Calculated properties

Compound, Space group, Case, Theory, Remark, Result, measured
hexagonal NaAuTe, P63/mmc, -, B3LYP, -, calculated smallest direct gap 0.584 eV, -
tetragonal RuGa3, P42/mnm, -, DFT-r2SCAN, -, ρ 7.333 g/cm³; avg. NN distance rNN 2.446 Å; lattice parameter along the a axis 6.463 Å; lattice parameter c 6.726 Å; mean Ru-site bond distance (CN = 9) 2.555 Å, "a = 6.473, c = 6.706 Å (diffraction)"
monoclinic CdMg3O4, Cm, [010]–[001] shear strain: +3.6%, WC, -, strain energy 1.699 meV atom⁻¹; τ_shear 1.149 GPa, -
trigonal SiGe3, P3m1, +1.5% biaxial strain parallel to (0001), DFT-PBEsol, -, calculated Eg 0.0 eV, -
tetragonal SiC3, P-4m2, +3% biaxial strain parallel to (001), GW (G0W0@PBE), -, calculated smallest direct gap 2.614 eV, -
hexagonal Mn3NiSiO7, P63, -, PBE+U, -, largest atomic spin magnetic moment 4.300 Bohr magnetons, -
monoclinic InGa3As4, Pm, -, PBE+D4, -, calculated Eg 0.0 eV, "In0.25Ga0.75As (alloy, F-43m): band gap = 1.18 eV (film, strained on GaAs, optical measurement)"
monoclinic ZrWGe2Si2, C2, -, DFT-r2SCAN, -, ρ 8.295 g/cm³; avg. NN distance rNN 2.572 Å; lattice parameter along the a axis 4.902 Å; lattice parameter b 8.940 Å; lattice parameter c 4.992 Å; lattice parameter β (conventional cell) 119.3 degrees, -
monoclinic TaVO5, C2/m, -, DFT-PBE, -, lattice parameter along the a axis 7.662 Å; lattice parameter b 7.402 Å; lattice parameter c 6.691 Å; ρ 5.604 g/cm³; avg. NN distance rNN 1.808 Å; lattice parameter β (conventional cell) 103.1 degrees, -
TiNb2TaO8, Pm, "+3.6% biaxial strain in the (010) plane, other dimensions held", DFT-PBE, -, avg. NN distance rNN 1.985 Å; shortest center-to-vertex distance in the O coordination polyhedron 1.898 Å; distance from oxygen to the furthest atom in its first coordination sphere 2.586 Å, -
PdFe2Co, P3m1, -, DFT-PBE, -, density of states within about 0.2 eV of the Fermi energy 1.025 states/eV per atom; average electron speed at the Fermi level 2.458 10⁵ m/s; spin polarisation of the electronic states near the Fermi level -69.75 %; largest atomic spin magnetic moment 2.759 Bohr magnetons, -
orthorhombic CSi3, Fmm2, -, PET-OMat-S (machine-learned potential), -, Hill-averaged shear modulus GH 55.02 GPa; VRH-averaged elastic modulus E 143.0 GPa, -
L12 YIn3, -, -, PBEsol+SOC, doubtful, average electron speed at the Fermi level 7.164 10⁵ m/s, -
monoclinic ZrSi5N8, Pm, -, GLLB-SC, -, calculated Eg 4.7 eV, -
tetragonal Nb2TaCN2, I4mm, in the Nb2VCN2 lattice, DFT-PBEsol, -, calculated Eg 0.0 eV, -
orthorhombic VGeSi, F222, -, DFT-PBEsol, -, formation energy per atom -0.4 eV per atom, -